Calculations on In3Ga3S2Te4 in Cm with rVV10 yield a frequency of the lowest Γ-point optical mode (negative values denote imaginary frequencies) of 34.28 cm^-1.
With HSE, we obtain for the (110) Rh4Sc surface in I4/m, No. 87 (film 12.9 angstroms in thickness) a calculated energy gap of 0.0 eV.
With r²SCAN, we obtain for a Cu_Zn center (site 2 of 2) in Zn3AgTi12 in P4/mmm, No. 123 (on 1 of 6 sublattice sites) a ΔE_sub of 0.6 eV.
Calculations on the (11-20) surface of Co2NiCu in R3m (7.4 Å film) with GGA-PBEsol yield a work function of 4.5 eV.
Calculations on Ti substituting for Ca in CaPd6Bi in P4/mmm (1 in 4) with DFT-LDA yield a mean density of states in a window of roughly ±0.4 eV centred on EF of 0.510 states/eV per atom.
With MS-PBEl, we obtain for the (100) NiCo4 surface in C2/m, No. 12 (film 3.5 angstroms in thickness) a work function of 4.4 eV.
With GGA-PBEsol, we obtain for the (010) Cu4NiCo surface in Cm, No. 8 (film 4.9 angstroms in thickness) a mean density of states in a window of roughly ±0.2 eV centred on EF of 0.851 states/eV per atom, a spin polarization ratio near the Fermi energy of -59.47 % and a largest on-site spin moment of 1.799 Bohr magnetons.
With r²SCAN, we obtain for Au3InAg12 in Fmm2, No. 42 an atomic volume of 18 Å^3/atom.
Calculations on the (010) AgW7 surface in Cmmm, No. 65 (film 6.6 angstroms in thickness) with HSE (remark: doubtful: it includes the strain energy of another functional's geometry) yield a γ_surf of 3.3 J/m^2.
Calculations on a V_In^0 center (site 4 of 6) in In3NP2 in Cm, No. 8 (36-atom cell, chemical potentials of the pure elements) with SCAN+rVV10 (remark: doubtful: it includes the strain energy of another functional's geometry) yield a defect formation enthalpy ΔHf of 2.9 eV.
Calculations on the (100) NiIrSr2O6 surface in I4/m, No. 87 (film 5.5 angstroms in thickness) with HSE yield a net magnetization of 0.3 μB/atom.
With rev-vdW-DF2, we obtain for Ge2SeTe in Pmc21 an atomic volume of 26 Å^3/atom.
Calculations on SnPb5SSe5 in P1, No. 1 with HSE yield a cell parameter a of 4.322 angstrom, a lattice constant b of 8.664 angstrom and a lattice constant c of 9.733 angstrom.
With r2SCAN+SOC, we obtain for the (10-10) ZrSc2N3 surface in P-3m1, No. 164 (film 8.3 angstroms in thickness) a work function of 3.9 eV.
Calculations on a Pt_Ir center in IrTa3 in Pm-3n, No. 223 (on 1 of 8 sublattice sites) with PET-OMat-S (machine-learned potential) yield a ΔE_sub of 0.2 eV.
Calculations on a V_Ti^0 center in AlNiPdTi in F-43m, No. 216 (32-atom cell, chemical potentials of the pure elements) with r²SCAN yield a defect formation enthalpy ΔHf of 1.4 eV.
Calculations on a Zn_Al center (next to 6 Al and 8 Ru) in Al4PtRu3 in Pmmm, No. 47 (on 1 of 16 sublattice sites) with r²SCAN yield a cell parameter a of 3.040 angstrom, a lattice constant b of 4.201 angstrom, a lattice constant c of 8.419 angstrom, an average of the 14 shortest interatomic distances from the doping site of 2.764 angstrom and a relative change in volume per atom of 0.067 %.
Calculations on Ni3Ba in R-3m, No. 166 with SevenNet-l3i5 (machine-learned potential) yield a compression modulus of 100 GPa.
Calculations on a V_Al^0 center (next to 1 Ag, 8 Al, 1 Cu and 2 W) in Al8CuAgW2 in P312, No. 149 (36-atom supercell) with HSE yield a mean density of states in a window of roughly ±0.4 eV centred on EF of 0.396 states/eV per atom.
Calculations on the (110) Pt5Ru3 surface in P4/mmm, No. 123 (film 9.6 angstroms in thickness) with HSE yield a work function of 5.4 eV.
Calculations on the (100) NaPSe3 surface in P-1, No. 2 (film 5.9 angstroms in thickness) with PBEsol+D3(BJ) yield a CBM depth below vacuum of 3.9 eV.
Experimentally, ZnTe (F-43m) has a volume of 28.22 Å³/atom (diffraction). Calculations on zinc telluride with optB88-vdW yield an atomic volume of 30 Å^3/atom.
Calculations on a Sc_Ti center (site 2 of 2) in GaTi8C4 in C2/m, No. 12 (on 1 of 16 sublattice sites) with r²SCAN yield a cell parameter a of 14.96 angstrom, a lattice constant b of 3.126 angstrom, a lattice constant c of 10.61 angstrom, an average of the 3 shortest interatomic distances from the doping site of 2.260 angstrom and a relative change in volume per atom of 1.485 %.
Calculations on Mo2TiSi2C5 in R3m, No. 160 with rev-vdW-DF2 yield a mean density of states in a window of roughly ±0.4 eV centred on EF of 0.386 states/eV per atom.
With DFT-LDA, we obtain for Ca4PBr5 in C2/m, No. 12 a hole eff. mass (directional harmonic avg.) of 0.820 m0.
Calculations on an In_Y^0 center in InSc2YN4 in P2/m, No. 10 (32-atom cell, chemical potentials of the pure elements) with rev-vdW-DF2 (remark: doubtful: it includes the strain energy of another functional's geometry) yield a defect formation enthalpy ΔHf of 4.2 eV.
With r²SCAN, we obtain for the (110) surface of SrScCuSSe2 in Cmcm (11.2 Å film) a CBM depth below vacuum of 3.5 eV.
With r²SCAN, we obtain for the (10-11) Sn4Rh3 surface in R-3m, No. 166 (film 3.5 angstroms in thickness) a mean nearest-neighbor separation of 2.593 angstrom, a film thickness measured between the outermost atomic centers of 2.225 angstrom and a shortest interatomic contact of 2.572 angstrom.
With GGA-PBEsol, we obtain for NbTaHf2O8 in Cmm2, No. 35 an atomic volume of 12 Å^3/atom.
Calculations on a sheet of SnPtS2Se2 in C2/m (1 layer) with rev-vdW-DF2 (remark: doubtful) yield a CBM depth below vacuum of 4.9 eV.
Calculations on a V_Y^0 center in Ag5Y in F-43m, No. 216 (24-atom supercell, Ag-rich conditions) with PET-MAD-S 1.6 (machine-learned potential) yield a defect formation enthalpy ΔHf of 1.8 eV.
With WC, we obtain for δ-Al3FeSi2 in Pbcn, No. 60 a mean density of states in a window of roughly ±0.4 eV centred on EF of 0.260 states/eV per atom.